DFT results

We ran PBEsol on Co2PtPd (Pmmm) (+0.75% biaxial strain in the (001) plane) and found that its calculated band gap Eg is 0.0 eV.
We ran r²SCAN on NiSi (Pmmn, No. 59) (12 GPa) and found that its calculated band gap Eg is 0.0 eV. Measurements on NiSi (Pnma) at ambient pressure find a band gap of 0 eV (metallic, no gap).
We ran PBE on CsRbSnBr3I3 (C2, No. 5) and found that its calculated band gap Eg is 0.7 eV.
We ran TPSS on ScAlIn2O6 (R3, No. 146) (ε_biax = -1.2% in the (10-10) plane) and found that its calculated band gap Eg is 2.7 eV.
We ran HSE06@PBE on α-quartz SiO2 (P3221) (+2% uniaxial strain along [0001], other dimensions held) and found that its calculated band gap Eg is 7.6 eV. Measurements on unstrained SiO2 (quartz, P3121) find a band gap of 9.0 eV (approximate).
We ran GW (G₀W₀@PBE) on ordered Al0.25In0.75P (P-43m, No. 215) and found that its calculated band gap Eg is 2.0 eV. When Al0.25In0.75P (alloy, P63mc) is measured, the band gap is 2.05 eV (nanostructure, 300 K, cathodoluminescence).
We ran r²SCAN on ordered Cd0.25Zn0.75Se0.75Te0.25 (Cm, No. 8) and found that its calculated band gap Eg is 0.9 eV.
We ran WC on PbZn2S2Se (P3m1, No. 156) and found that its calculated band gap Eg is 0.4 eV.
When ordered Zr0.25Ti0.75O2 (C222, No. 21) (+1.5% [010] uniaxial strain) is calculated with r2SCAN+rVV10, the calculated band gap Eg is 2.7 eV.
When ZrGeO4 (P4/nbm, No. 125) is calculated with HSE06, the calculated band gap Eg is 5.4 eV.
We ran HSE06 on ZnTe (+1.5% (001) biaxial strain, out-of-plane dimension fixed) and found that its calculated band gap Eg is 1.8 eV. Experiment gives unstrained ZnTe (zinc blende, F-43m) a band gap of 2.25 eV.
When ScBi2FeO6 (R3, No. 146) is calculated with PBEsol, the calculated band gap Eg is 0.8 eV.
When Ga6P2As3Sb (Cm, No. 8) is calculated with LDA (remark: doubtful: the gap is so narrow that the bands may be crossed or inverted), the calculated band gap Eg is 0.1 eV.
We ran HSE06 on 2H-GaAs and found that its calculated band gap Eg is 1.4 eV. In experiments on GaAs (F-43m), the band gap is 1.42 eV (300 K, bulk).
When PbZnTe2 (R3m, No. 160) is calculated with HSE06@PBE, the calculated band gap Eg is 0.7 eV.
When NaLiTaNbO6 (R3) is calculated with LDA, the calculated band gap Eg is 4.1 eV.